Within SevenNet-l3i5 (machine-learned potential), Hf2V2GeSi [P4mm] (remark: without LO-TO splitting) is found to have a highest phonon wavenumber at q = 0 (without LO–TO splitting) of 342 cm-1.
Within SevenNet-l3i5 (machine-learned potential), CuAuNiGa [No. 216] (remark: without LO-TO splitting) is found to have a highest phonon wavenumber at q = 0 (without LO–TO splitting) of 162 cm-1.
In the lab, SiC (3-layer polytype, F-43m) shows a highest zone-centre phonon of 795 cm⁻¹ (Raman). SiC [No. 51] was studied in GGA-PBEsol (remark: without LO-TO splitting), where its highest phonon wavenumber at q = 0 (without LO–TO splitting) equals 1017 cm-1.
Within MACE-MPA-0 (machine-learned potential), Pb$_{2}$TiTaO$_{6}$ [No. 87] (remark: without LO-TO splitting) is found to have a highest phonon wavenumber at q = 0 (without LO–TO splitting) of 637 cm-1.
Within GGA-PBEsol, RbAu$_{3}$Se$_{2}$ [No. 164] (remark: without LO-TO splitting) is found to have a highest phonon wavenumber at q = 0 (without LO–TO splitting) of 247 cm-1.
A 2D form of HfO$_{2}$ (-1.2% biaxial strain in its plane) was studied in PET-MAD-S 1.6 (machine-learned potential) (remark: without LO-TO splitting), where its highest phonon wavenumber at q = 0 (without LO–TO splitting) equals 573 cm-1.
A 2D form of CuTe was studied in PET-OMAD-S (machine-learned potential) (remark: without LO-TO splitting), where its highest phonon wavenumber at q = 0 (without LO–TO splitting) equals 210 cm-1.
Experimentally, CdS (F-43m) has a highest zone-centre phonon of 246 cm⁻¹ (film, 4.1 nm, 100 K, in situ resonant Raman). Within DFT-LDA, zinc-blende CdS [F-43m] (remark: without LO-TO splitting) is found to have a highest phonon wavenumber at q = 0 (without LO–TO splitting) of 256 cm-1.
Within PET-OMat-S (machine-learned potential), ordered Hg$_{0.5}$Zn$_{0.5}$Se [No. 160] (remark: without LO-TO splitting) is found to have a highest phonon wavenumber at q = 0 (without LO–TO splitting) of 194 cm-1.
Na2MgSn [P63/mmc] (-1% uniaxial strain along [0001]) was studied in MACE-MPA-0+D3(BJ) (machine-learned potential) (remark: without LO-TO splitting), where its highest phonon wavenumber at q = 0 (without LO–TO splitting) equals 232 cm-1.
Within SevenNet-l3i5 (machine-learned potential), Cu$_{3}$SSe$_{2}$ [No. 156] (remark: without LO-TO splitting) is found to have a highest phonon wavenumber at q = 0 (without LO–TO splitting) of 322 cm-1.
SnHgSTe [R3m] was studied in PET-OMAD-S (machine-learned potential) (remark: without LO-TO splitting), where its highest phonon wavenumber at q = 0 (without LO–TO splitting) equals 215 cm-1.
CsCl-type TiRu (+1% uniaxial strain along [001]) was studied in SevenNet-l3i5 (machine-learned potential) (remark: without LO-TO splitting), where its highest phonon wavenumber at q = 0 (without LO–TO splitting) equals 151 cm-1.
As measured, unstrained KTaO3 (cubic perovskite, Pm-3m) has a highest zone-centre phonon of 838 cm⁻¹ (232 K, infrared reflectance). Within SevenNet-l3i5 (machine-learned potential), perovskite KTaO$_{3}$ (+2% biaxial strain in the (001) plane) (remark: without LO-TO splitting) is found to have a highest phonon wavenumber at q = 0 (without LO–TO splitting) of 514 cm-1.
Within GGA-PBEsol, ordered W$_{0.75}$Mo$_{0.25}$O$_{3}$ [No. 25] (+0.8% biaxial strain in the (001) plane) (remark: without LO-TO splitting) is found to have a highest phonon wavenumber at q = 0 (without LO–TO splitting) of 997 cm-1.
Within GGA-PBE, CaF2-type NiSi$_{2}$ (remark: without LO-TO splitting) is found to have a highest phonon wavenumber at q = 0 (without LO–TO splitting) of 312 cm-1.
CoPO4 [P3121] was studied in PET-OMat-S (machine-learned potential) (remark: without LO-TO splitting), where its highest phonon wavenumber at q = 0 (without LO–TO splitting) equals 1068 cm-1.
Within PET-OMat-S+D3(BJ) (machine-learned potential), CsNaMgSe$_{2}$ [No. 115] (remark: without LO-TO splitting) is found to have a highest phonon wavenumber at q = 0 (without LO–TO splitting) of 264 cm-1.
Within GGA-PBEsol, a 2D form of SbInSe$_{2}$Te (remark: without LO-TO splitting) is found to have a highest phonon wavenumber at q = 0 (without LO–TO splitting) of 193 cm-1.
InGa$_{3}$As$_{3}$Sb [No. 38] (+1.5% shear strain between [010] and [100]) was studied in GGA-PBEsol (remark: without LO-TO splitting), where its highest phonon wavenumber at q = 0 (without LO–TO splitting) equals 254 cm-1.
Within PET-MAD-S 1.6 (machine-learned potential), Cd$_{6}$STe$_{5}$ [No. 115] (remark: without LO-TO splitting) is found to have a highest phonon wavenumber at q = 0 (without LO–TO splitting) of 233 cm-1.
In experiments on unstrained AgGaO2 (3-layer polytype, R-3m), the highest zone-centre phonon is 674 cm⁻¹ (powder, Raman). 2H-AgGaO$_{2}$ (-3.6% biaxial strain in the (0001) plane) was studied in PET-MAD-S 1.6+D3(BJ) (machine-learned potential) (remark: without LO-TO splitting), where its highest phonon wavenumber at q = 0 (without LO–TO splitting) equals 708 cm-1.
As measured, GeO2 (P3221) has a highest zone-centre phonon of 960 cm⁻¹ (Raman). Within GGA-PBE, hexagonal GeO$_{2}$ (remark: without LO-TO splitting) is found to have a highest phonon wavenumber at q = 0 (without LO–TO splitting) of 841 cm-1.
MnFe$_{3}$Pd$_{2}$Ni$_{2}$ [No. 99] was studied in PET-OMat-S (machine-learned potential) (remark: without LO-TO splitting), where its highest phonon wavenumber at q = 0 (without LO–TO splitting) equals 261 cm-1.
SnGeTe2 [Pm] was studied in PET-OMat-S (machine-learned potential) (remark: without LO-TO splitting), where its highest phonon wavenumber at q = 0 (without LO–TO splitting) equals 141 cm-1.
La$_{3}$YN [No. 221] (on the lattice of La3InN) was studied in MACE-MPA-0 (machine-learned potential) (remark: without LO-TO splitting), where its highest phonon wavenumber at q = 0 (without LO–TO splitting) equals 189 cm-1.
PbSnSTe [No. 25] was studied in GGA-PBEsol (remark: without LO-TO splitting), where its highest phonon wavenumber at q = 0 (without LO–TO splitting) equals 148 cm-1.
Experiment gives unstrained Si (diamond, Fd-3m) a highest zone-centre phonon of 520.2 cm⁻¹ (single crystal, 298 K, Raman scattering). Si [No. 12] (+3.6% uniaxial strain along [100]) was studied in PET-MAD-S 1.6 (machine-learned potential) (remark: without LO-TO splitting), where its highest phonon wavenumber at q = 0 (without LO–TO splitting) equals 527 cm-1.
Within r2SCAN meta-GGA, K2TaNbO6 [Fm-3m] (remark: without LO-TO splitting) is found to have a highest phonon wavenumber at q = 0 (without LO–TO splitting) of 911 cm-1.
In experiments on In0.5Ga0.5P (alloy, F-43m), the highest zone-centre phonon is 372 cm⁻¹ (infrared transmission). Within GFN1-xTB (tight binding), ordered In$_{0.5}$Ga$_{0.5}$P [No. 156] (remark: without LO-TO splitting) is found to have a highest phonon wavenumber at q = 0 (without LO–TO splitting) of 370 cm-1.
VSi$_{5}$C$_{6}$ [No. 115] was studied in GFN1-xTB (tight binding) (remark: without LO-TO splitting), where its highest phonon wavenumber at q = 0 (without LO–TO splitting) equals 788 cm-1.
Within SevenNet-l3i5 (machine-learned potential), HfSe2 [P42/nmc] (remark: without LO-TO splitting) is found to have a highest phonon wavenumber at q = 0 (without LO–TO splitting) of 216 cm-1.